Computed values

C3H9ClSi (P21/m), +1% biaxial strain in the (100) plane by HSE06+D3 → cell volume per atom 11.4 A^3/atom [lab value: unstrained C3H9ClSi (P21/m): volume = 11.72 Å³/atom (157 K, diffraction)]
ZnAs2 (zinc diarsenide) (Pa-3, cubic) by DFT (r2SCAN) → cell volume per atom 19.7 A^3/atom [lab value: ZnAs2 (P21/c): volume = 23.29 Å³/atom (diffraction)]
Pt2ZnGe2 (P-3m1) by PET-OMat-S (machine-learned potential) → cell volume per atom 17.4 A^3/atom
AuBi2S3F (P21/m) by PET-MAD-S 1.6 (machine-learned potential) → cell volume per atom 22.7 A^3/atom
C6Cl4S4 (P21/c, monoclinic) by r²SCAN+D3(BJ) → cell volume per atom 19.9 A^3/atom
Ag5Cu3 (I4mm, tetragonal), under uniaxial strain of -1% in the [100] direction by hybrid DFT (HSE06) → cell volume per atom 15.6 A^3/atom
WAg2Ni2 (C2/m), -2% biaxial strain in the (001) plane by DFT (PBEsol) → cell volume per atom 13.8 A^3/atom
C6H12O6Re2S2 (P-1) by r²SCAN+rVV10 → cell volume per atom 10.9 A^3/atom [lab value: volume = 11.32 Å³/atom (173 K, diffraction)]
C3HBrTe3 (P21/c), at 4 GPa by BEEF-vdW → cell volume per atom 20.9 A^3/atom
Mg2SeS (P-4m2, tetragonal), under uniaxial strain of -3% in the [100] direction by PBEsol+D3(BJ) → cell volume per atom 23.3 A^3/atom
Ga4Al3As7 (R3, rhombohedral), under 2 GPa pressure by GFN1-xTB (tight binding) → cell volume per atom 22.3 A^3/atom
CdHgZnTe3 (I4mm, tetragonal), under 1 GPa pressure by DFT (r2SCAN) → cell volume per atom 26.4 A^3/atom
PdSnS4 (P2/m, monoclinic) by DFT-LDA (remark: doubtful: it relaxed to a cell whose proportions differ from the given one's by over 8%) → cell volume per atom 18.4 A^3/atom
BaIrSiO6 (P312) by DFT (PBEsol) (remark: doubtful) → cell volume per atom 13.8 A^3/atom
BiGaAs2 (R3m) by rev-vdW-DF2 → cell volume per atom 25.9 A^3/atom
Mg2CdO3 (P2/m) by DFT-LDA → cell volume per atom 10.4 A^3/atom
Ti2Rh (I4/mmm, tetragonal), under 10 GPa pressure by DFT (r2SCAN) → cell volume per atom 14.4 A^3/atom
U3Si (I4/mmm), started as C2/m by DFT (PBEsol) → cell volume per atom 18.4 A^3/atom [lab value: U3Si (Pm-3m): volume = 20.52 Å³/atom (diffraction)]
In3Al2As5 (R-3m, rhombohedral) by DFT (r2SCAN) → cell volume per atom 21.1 A^3/atom
CaB2GeO6 (R-3, rhombohedral) by MACE-MPA-0 (machine-learned potential) → cell volume per atom 10.3 A^3/atom
Ti5ZnPb2 (I4/mmm, tetragonal) by DFT (r2SCAN) → cell volume per atom 18.6 A^3/atom
SrPb2Te3 (P-3m1, trigonal) by WC → cell volume per atom 34.4 A^3/atom
CdHg5 (P-62m, hexagonal) by DFT (PBEsol) → cell volume per atom 23.0 A^3/atom
Ti3Si5C8 (P3m1, trigonal), biaxial ε_∥ = -1%, (11-20) plane by hybrid DFT (HSE06) → cell volume per atom 11.1 A^3/atom